Simulation summary

r2SCAN meta-GGA gives HoNiGa4 in Cmcm (no spin) an enthalpy of formation of -0.6 eV atom⁻¹.

r2SCAN meta-GGA predicts that Fe<sub>2</sub>GeSi in #123 has an enthalpy of formation of 0.1 eV atom⁻¹.

HSEsol predicts that SrGe26Te27 in Fm-3m has an enthalpy of formation of -0.1 eV atom⁻¹.

r2SCANh gives LuAg8Zn16Ga7S32 in I-42m an enthalpy of formation of -0.9 eV atom⁻¹.

r2SCAN+rVV10 gives AgInGeS4 in I-4 an enthalpy of formation of -0.5 eV atom⁻¹.

r2SCAN meta-GGA predicts that MgB<sub>2</sub>O<sub>4</sub> in #60 has an enthalpy of formation of -2.7 eV atom⁻¹.

r2SCAN+rVV10 gives YInO3 in P63cm an enthalpy of formation of -2.9 eV atom⁻¹.

r2SCAN+rVV10 gives Y3Cu3Sb4 in I-43d an enthalpy of formation of -0.8 eV atom⁻¹.

r2SCAN meta-GGA predicts that TbCu4Ag in F-43m, No. 216 has an enthalpy of formation of -0.2 eV atom⁻¹.

r2SCAN meta-GGA gives HfTi<sub>3</sub>N<sub>2</sub> in #38 an enthalpy of formation of -1.4 eV atom⁻¹.

r2SCAN+rVV10 gives Pr<sub>3</sub>Si<sub>2</sub>O<sub>7</sub>Cl<sub>3</sub> in #4 an enthalpy of formation of -3.3 eV atom⁻¹.

r2SCAN+rVV10 gives Y4As3Se in I4/mmm an enthalpy of formation of -1.9 eV atom⁻¹.

r2SCAN+rVV10 gives ThCu<sub>4</sub>Al<sub>8</sub> in #139 an enthalpy of formation of -0.3 eV atom⁻¹.

HSE06 hybrid DFT gives FeGa2O4 in Imma an enthalpy of formation of -1.8 eV atom⁻¹.

r2SCAN+U gives TlCrF4 in C2/c an enthalpy of formation of -2.7 eV atom⁻¹.

r2SCAN meta-GGA predicts that SrCaLa<sub>8</sub>Si<sub>6</sub>O<sub>26</sub> in #143 has an enthalpy of formation of -3.6 eV atom⁻¹.

HSE06 hybrid DFT gives Cd<sub>4</sub>ZnO<sub>5</sub> in #36 an enthalpy of formation of -1.1 eV atom⁻¹.

r2SCAN meta-GGA predicts that Ti<sub>2</sub>TcAl in #225 has an enthalpy of formation of -0.5 eV atom⁻¹.

r2SCAN meta-GGA predicts that SrFeTeO<sub>6</sub> in #5 has an enthalpy of formation of -1.8 eV atom⁻¹.

r2SCAN+rVV10 predicts that Cs<sub>2</sub>Se<sub>2</sub> in #55 has an enthalpy of formation of -1.2 eV atom⁻¹.

r2SCAN meta-GGA gives Ac<sub>2</sub>BiO<sub>2</sub> in #139 an enthalpy of formation of -2.9 eV atom⁻¹.

r2SCAN meta-GGA predicts that AlSiTe in R-3m has an enthalpy of formation of -0.3 eV atom⁻¹.

r2SCAN meta-GGA gives Cu<sub>3</sub>BeS<sub>4</sub> in #121 an enthalpy of formation of -0.5 eV atom⁻¹.

r2SCAN meta-GGA predicts that MgIn<sub>2</sub>GeN<sub>4</sub> in #31 has an enthalpy of formation of -0.4 eV atom⁻¹.

HSEsol predicts that YIn31Te32S16 in Cm has an enthalpy of formation of -0.5 eV atom⁻¹.

r2SCAN meta-GGA gives La<sub>4</sub>Sb<sub>3</sub>S in #13 an enthalpy of formation of -1.7 eV atom⁻¹.

DFT (PBEsol) gives Nb<sub>4</sub>AlC<sub>3</sub> MAX phase an enthalpy of formation of -0.6 eV atom⁻¹.

HSE06 hybrid DFT gives HfTiO<sub>4</sub> in #65 an enthalpy of formation of -3.4 eV atom⁻¹. Measurements on HfTiO4 (orthorhombic alpha-PbO2 type, disordered, Pbcn) find a formation enthalpy of -2034 kJ/mol (powder, 298 K, oxide-melt solution calorimetry with tabulated oxide enthalpies).

r2SCAN+rVV10 predicts that Ca3N2 in C2/m has an enthalpy of formation of -1.0 eV atom⁻¹. Measurements on Ca3N2 (Ia-3) find a formation enthalpy of -0.895 eV/atom.

r2SCAN+rVV10 gives Mo3ReSb4O4F36 in P1 an enthalpy of formation of -2.5 eV atom⁻¹.

r2SCAN+rVV10 gives Bi2MgS4 in Fd-3m an enthalpy of formation of -0.7 eV atom⁻¹.

r2SCANh predicts that chalcopyrite CdSiAs2 in I-42d has an enthalpy of formation of -0.2 eV atom⁻¹. In experiments on it, the formation enthalpy is -74.5 kJ/mol.